DFT results

Q: What does r2SCAN give for rubidium cobalt neptunium sulfide (Rb₂Co₂NpS₄) (C2/m)?
A: The DOS at the Fermi level (SOC included) is 0.26 per eV per atom.

Q: What does r2SCAN+rVV10 give for cesium silver antimonide (Cs₅AgSb₂) (R3̄m)?
A: The formation energy is -0.55 eV atom⁻¹.

Q: What does HSE06 give for C2H2N8O3Pb (C2/c)?
A: The theoretical minimum vertical gap between the valence and conduction bands is 4.26 eV, the bandgap calculated with spin–orbit coupling (SOC) is 4.15 eV and the theoretical minimum direct band gap with spin-orbit coupling is 4.18 eV.

Q: What does r2SCAN give for titanium vanadium platinum carbide (Ti₂VPtC) (P4/mmm)?
A: The Im ε_inter at ħω = 0.5 eV is 28, the Im ε_inter at ħω = 0.75 eV is 28, the Im ε_inter at ħω = 1 eV is 29, the Im ε_inter at ħω = 1.25 eV is 22, the Im ε_inter at ħω = 1.5 eV is 23 and the Im ε_inter at ħω = 2 eV is 23.

Q: What does r2SCAN+U give for titanium vanadium oxide (TiV₇O₁₂) (P1)?
A: The C45 is 1.4 GPa, the C46 is 0.2 GPa and the C56 is -9.3 GPa.

Task: estimate the r2SCAN result for TaWMo intermetallic (I4mm).
Answer: real dielectric function ε_1(633 nm) -0.59 and imaginary part of the dielectric function at 633 nm 24

Q: What does r2SCAN give for Ba₃Ge₆O₉N₄ (P3)?
A: The shear modulus is 40.8 GPa, the Young's modulus is 104 GPa, the ν is 0.27, the density is 5.07 g/cm3, the bulk modulus (K) is 73.5 GPa and the universal anisotropy index A^U is 0.73.

Task: estimate the r2SCAN+U+rVV10 shifted to the HSE06 gap result for magnesium vanadium bromide (Mg₂VBr₆) (C2/m).
Answer: n at 589 nm along the indicatrix axis 35° from the crystallographic c axis 1.86, refractive index for 589 nm light polarised at an angle of 49° to the a-axis 1.90 and refractive index n along [010] at λ = 589 nm 1.90

Task: estimate the r2SCAN result for Sc₄Rh₃Pd intermetallic (P4/mmm).
Answer: ħω_p (intraband, unscreened) 4.71 eV, lowest bare plasma energy over all polarisations 3.79 eV, lowest-energy plasmon 10.84 eV, negative of the ratio of the real to the imaginary part of the permittivity at 633 nm 0.49, solar absorptance α_s (opaque) 40 % and luminous transmittance T_lum for a 10 nm thin film 48 %

Task: estimate the r2SCAN result for zirconium iron palladium antimonide (Zr₂FePdSb₂) (I4̄2d).
Answer: mean Bader atomic volume of zirconium 15.1 Å3, mean Bader atomic volume of iron 16.0 Å3, mean Bader atomic volume of palladium 21.2 Å3 and mean Bader atomic volume of antimony 26.4 Å3

Task: estimate the r2SCAN result for Ir3Pt (P4/mmm).
Answer: Im ε_inter at ħω = 0.5 eV 193, Im ε_inter at ħω = 0.75 eV 141, Im ε_inter at ħω = 1 eV 71, Im ε_inter at ħω = 1.25 eV 48, Im ε_inter at ħω = 1.5 eV 37 and Im ε_inter at ħω = 2 eV 30

Q: What does r2SCAN give for Co3RuSb8 (P2/m)?
A: The mean Bader atomic volume of cobalt is 13.2 Å3, the mean Bader atomic volume of ruthenium is 18.5 Å3 and the mean Bader atomic volume of antimony is 23.4 Å3.

Q: What does r2SCAN+rVV10 give for Hf2SeS3 (P-3m1)?
A: The effective mass of electrons is 0.60 m_e.

Task: estimate the r2SCAN result for Ba₂Cu₂Al₃ intermetallic (C2/m).
Answer: wavelength of the reflectance dip 420 nm and dip reflectivity R_dip 50 %

Task: estimate the r2SCAN result for WPd₄ intermetallic (I4/m).
Answer: nearest-neighbour Pd–Pd distance 2.71 Å and nearest-neighbour bond length d(W–Pd) 2.72 Å

Task: estimate the r2SCAN result for V₅Cr₄Fe intermetallic (P4/mmm).
Answer: Im ε_inter at ħω = 3 eV 31 and Im ε_inter at ħω = 5 eV 9.4

Q: What does r2SCAN+rVV10 shifted to the HSE06 gap give for AgH4Te (C2/m)?
A: The n at 589 nm along the indicatrix axis 44° from the crystallographic c axis is 2.25, the refractive index for 589 nm light polarised at an angle of 12° to the a-axis is 2.51 and the refractive index n along [010] at λ = 589 nm is 2.50.

Task: estimate the r2SCAN+U result for magnesium cobalt niobium oxide (Mg₃₀CoNbO₃₂) (P4/mmm).
Answer: ΔE to next VB (same spin) 0.00 eV and E_VBM − E_VBM(opposite spin) 0.90 eV

Q: What does r2SCAN give for rubidium cadmium zinc oxide (Rb₂CdZn₂O₄) (C2/m)?
A: The electric field gradient V_zz at Rb is 3.90 ×10²¹ V/m², the EFG asymmetry (Rb) is 0.96, the unsigned quadrupole coupling constant (QCC) of Rb is 12.6 MHz, the highest-frequency Rb NQR line is 7.18 MHz, the electric field gradient V_zz at Cd is 24.8 ×10²¹ V/m² and the EFG asymmetry (Cd) is 0.20.

Q: What does GW (G0W0 from r2SCAN) give for BaSF (C2/m)?
A: The theoretical band gap is 4.83 eV.
Experimentally, BaSF (C2/m) has a band gap of 2.7 eV (optical reflectance).

Task: estimate the r2SCAN+rVV10 result for strontium copper antimonide (SrCuSb) (P6̄m2).
Answer: nearest-neighbour bond length d(Cu–Sb) 2.57 Å and nearest-neighbour bond length d(Sr–Sb) 3.43 Å

Q: What does r2SCAN give for yttrium palladium platinum silicide (Y₂PdPt₃Si₄) (P4̄m2)?
A: The real dielectric function ε_1(633 nm) is -3.1 and the imaginary part of the dielectric function at 633 nm is 10.

Task: estimate the HSE06 result for spinel Mn₃MgLi₂O₈.
Answer: theoretical band gap 3.81 eV

Task: estimate the r2SCAN result for ZrNbW₁₄ intermetallic (Cmmm).
Answer: Zr 4d partial density of states at the Fermi level per eV per Zr atom 0.23, Nb 4d partial density of states at the Fermi level per eV per Nb atom 0.27 and W 5d partial density of states at the Fermi level per eV per W atom 0.29

Task: estimate the r2SCAN result for PdPtAu₆ intermetallic (P4/mmm).
Answer: shear modulus 22.3 GPa, Young's modulus 64.0 GPa, ν 0.44, density 18.3 g/cm3, bulk modulus (K) 169 GPa and universal anisotropy index A^U 0.87

Q: What does r2SCAN+rVV10 give for barium lanthanum selenide (BaLa₄Se₅) (C2/m)?
A: The C44 is 29.4 GPa, the C55 is 43.8 GPa, the C66 is 64.7 GPa, the C15 is -10.5 GPa, the C25 is -21.4 GPa and the C35 is 29.5 GPa.

Task: estimate the r2SCAN result for sodium cobalt niobium sulfide (NaCoNbS₃) (P2₁/m).
Answer: Co 3d partial density of states at the Fermi level per eV per Co atom 0.34, Nb 4d partial density of states at the Fermi level per eV per Nb atom 0.35 and S 3p partial density of states at the Fermi level per eV per S atom 0.031

Task: estimate the HSE06 result for Tl2Pa2Se5 (Cmce).
Answer: theoretical band gap 1.23 eV

Task: estimate the r2SCAN result for MnCoAl₂ intermetallic (P4/mmm).
Answer: shear modulus 100 GPa, Young's modulus 235 GPa, ν 0.17, density 5.62 g/cm3, bulk modulus (K) 119 GPa and universal anisotropy index A^U 1.2

Q: What does r2SCAN+rVV10 give for C₁₈H₂₀CoN₄O₆ (P1̄)?
A: The effective electron mass at 8° to the a direction is 36 m_e.

Q: What does r2SCAN+U+rVV10 give for chromium americium iodide (CrAmI₆) (C2/m)?
A: The magnetic polarization J is 0.32 T and the degree of spin polarisation at the Fermi energy is 100 %.

Task: estimate the r2SCAN result for calcium cobalt aluminum germanide (Ca₂CoAl₄Ge₂) (I4/mmm).
Answer: mean ε2 over 800–2500 nm (interband only, no Drude term) 16